Q: What does r2SCAN+rVV10 give for RbCu4Se3 [P4/mmm]?
A: The volume is 19.7 Å³ per atom.

Task: estimate the HSE06+D3 result for HgAsO$_3$ [P$\bar{3}$1m].
Answer: volume 15.3 Å³ per atom

Q: What does HSE06+D3 give for SiAsH [Cmc2$_1$]?
A: The volume is 16.2 Å³ per atom.

Q: What does r2SCAN+rVV10 give for LuBi$_2$S$_4$Cl [C2/m]?
A: The volume is 23.6 Å³ per atom.

Task: estimate the r2SCAN+rVV10 result for NaAgIn$_4$Pb [P4/mmm].
Answer: volume 25.2 Å³ per atom

Q: What does rev-vdW-DF2 give for Y4O5S [P-3m1]?
A: The volume is 14.8 Å³ per atom.

Task: estimate the r2SCAN+rVV10 result for cesium sodium bismuth chloride (Cs$_2$NaBiCl$_6$) [I4/m].
Answer: volume 31.2 Å³ per atom
As measured, Cs2NaBiCl6 (Fm-3m) has a volume of 31.87 Å³/atom (298 K, diffraction).

Task: estimate the optB86b-vdW result for Al$_3$PS$_3$ [Cm].
Answer: volume 21.3 Å³ per atom

Q: What does r2SCAN meta-GGA give for K$_2$Al$_2$As$_2$O$_7$ [R$\bar{3}$m]?
A: The volume is 16.7 Å³ per atom.

Q: What does r2SCAN meta-GGA give for SrCaTl$_{14}$ [P4/mmm]?
A: The volume is 29.6 Å³ per atom.

Task: estimate the r2SCAN+rVV10 result for Ba$_3$InS$_4$Cl [I4/mcm].
Answer: volume 27.9 Å³ per atom
Measurements on it find a volume of 27.93 Å³/atom (296 K, diffraction).

Q: What does r2SCAN meta-GGA give for tellurite (tellurium dioxide)?
A: The volume is 15.9 Å³ per atom.
In the lab, it shows a volume of 15.36 Å³/atom (diffraction).